{"formula": "MgCdCl4", "sg": "P2/c", "case": "sheet, 1 layer", "xc": "LDA", "electron affinity χ [eV]": 4.02}
{"formula": "tetragonal Ti₂CaSrO₆(100) surface", "sg": "#121", "case": "thickness t = 5.4 Å", "xc": "PBEsol", "electron affinity χ [eV]": 2.39}
{"formula": "rhombohedral BiSbTe₃", "sg": "#160", "case": "two-dimensional crystal, 2-layer", "xc": "optB86b-vdW", "remark": "doubtful", "electron affinity χ [eV]": 4.60}
{"formula": "β-GaInO₃(100) surface", "case": "thickness t = 12.9 Å", "xc": "PBE", "electron affinity χ [eV]": 4.99}
{"formula": "gamma-SnF₂(001) surface", "case": "thickness t = 6.2 Å", "xc": "HSE06@PBE", "electron affinity χ [eV]": 2.59}
{"formula": "orthorhombic SrI₂(100) surface", "sg": "#62", "case": "thickness t = 6.3 Å", "xc": "PBE+D3", "electron affinity χ [eV]": 2.42}
{"formula": "rhombohedral AlGaPSb(112̄0) surface", "sg": "#160", "case": "thickness t = 8.3 Å", "xc": "HSE06@PBE", "electron affinity χ [eV]": 3.79}
{"formula": "2H-WTe2", "sg": "P63/mmc", "case": "sheet, 1 layer", "xc": "optB88-vdW", "electron affinity χ [eV]": 3.85}
{"formula": "SiO₂", "case": "slab model of the (100) surface, ~8 Å thick, outermost O replaced by S", "xc": "PBEsol", "electron affinity χ [eV]": 3.48}
{"formula": "lime (CaO)", "case": "(001) facet, thickness t = 11.9 Å", "lab value": "CaO (Fm-3m): electron affinity = 1 eV", "xc": "PBEsol", "electron affinity χ [eV]": 1.06}
{"formula": "trigonal Cd₂PCl(112̄0) surface", "sg": "#156", "case": "thickness t = 6.5 Å", "xc": "HSE06", "electron affinity χ [eV]": 3.82}
{"formula": "rhombohedral Mg₂AsI(112̄0) surface", "sg": "#160", "case": "thickness t = 4.4 Å", "xc": "LDA", "electron affinity χ [eV]": 3.65}
{"formula": "beta-InSe", "sg": "#194", "case": "two-dimensional crystal, 2-layer", "lab value": "InSe (layered, R3m): electron affinity = 4.45 eV (few layers)", "xc": "PBE+D3", "electron affinity χ [eV]": 4.48}
{"formula": "Hg2STe", "sg": "R3m", "case": "(11-20) surface, 4.4 Å film", "xc": "AM05", "electron affinity χ [eV]": 3.46}
{"formula": "monoclinic ZrO₂(001) surface", "sg": "#14", "case": "thickness t = 7.8 Å", "lab value": "ZrO2 (phase not stated): electron affinity = 2.4 eV", "xc": "HSE06@PBE", "electron affinity χ [eV]": 2.57}
{"formula": "hexagonal MoSeTe", "sg": "#186", "case": "two-dimensional crystal, 2-layer", "xc": "r2SCAN", "remark": "doubtful", "electron affinity χ [eV]": 3.43}
{"formula": "w-BN", "sg": "P63mc", "case": "(11-20) surface, 12.7 Å film", "lab value": "BN (cubic, F-43m): electron affinity = -0.3 eV", "xc": "HSE06@PBE", "electron affinity χ [eV]": 2.09}
{"formula": "tetragonal SnS₂(110) surface", "sg": "#122", "case": "thickness t = 7.8 Å", "lab value": "SnS2 (P-3m1): electron affinity = 4.16 eV (single crystal, 300 K, slight surface contamination, possible band bending, XPS and IPES)", "xc": "PBEsol", "electron affinity χ [eV]": 4.91}
{"formula": "WSSe", "case": "two-dimensional crystal", "xc": "HSEsol", "remark": "doubtful", "electron affinity χ [eV]": 3.13}
{"formula": "Hg2SeTe", "sg": "P3m1", "case": "(11-20) surface, 4.5 Å film", "xc": "HSE06", "electron affinity χ [eV]": 3.48}
{"formula": "monoclinic MoWS₃Te", "sg": "#6", "case": "two-dimensional crystal, 1 layer thick", "xc": "LDA", "remark": "doubtful", "electron affinity χ [eV]": 4.61}
{"formula": "PtSe₂", "case": "two-dimensional crystal", "xc": "HSE06", "electron affinity χ [eV]": 4.18}
{"formula": "rhombohedral SnSb₂Te₄", "sg": "#166", "case": "two-dimensional crystal, 2-layer", "xc": "rVV10", "electron affinity χ [eV]": 4.55}
{"formula": "monoclinic HgCd₅S₆(010) surface", "sg": "#8", "case": "thickness t = 12.6 Å", "xc": "LDA", "electron affinity χ [eV]": 4.64}